compound, symmetry, system, theory, remark, volume [Å³ per atom], observed
orthorhombic SeSn, "Pnma, no. 62", -, LDA, -, 26, SeSn (Fm-3m): volume = 27.27 Å³/atom (diffraction)
InB5N6, P3m1, -, PBE+D3(BJ), -, 11, -
intermetallic CuAu2In3, "P3m1, no. 156", -, PET-OMat-S (machine-learned potential), doubtful: it relaxed to a cell whose proportions differ from the given one's by over 8%, 23, -
GeSi5, Imm2, at 8 GPa, LDA, -, 18, -
ClGa2P, "P-6m2, no. 187", -, rev-vdW-DF2, -, 29, -
rock-salt LiBr, Fm-3m, -, MACE-MPA-0 (machine-learned potential), -, 21, volume = 20.81 Å³/atom (diffraction)
Al2BiP, "R3m, no. 160", +1.5% biaxial strain in the (11-20) plane, PET-OMat-S (machine-learned potential), -, 27, -
Ag2Se, Fm-3m, -, PW91, -, 23, "Ag2Se (P212121): volume = 19.86 Å³/atom (290 K, diffraction)"
Ta2O5, Cmmm, -1.2% biaxial strain in the (001) plane, PET-MAD-S 1.6 (machine-learned potential), -, 13, unstrained Ta2O5 (Pmmm): volume = 12.73 Å³/atom (diffraction)
B11 CuTi, -, -, EAM (force field), -, 15, volume = 14.22 Å³/atom (diffraction)
MoNbS4 (molybdenum niobium sulfide), "P-6m2, no. 187", -, r²SCAN+D3(BJ), -, 19, -
Pb4SSeTe2, "Pmm2, no. 25", +1.6% biaxial strain in the (010) plane, PET-OMAD-S (machine-learned potential), -, 31, -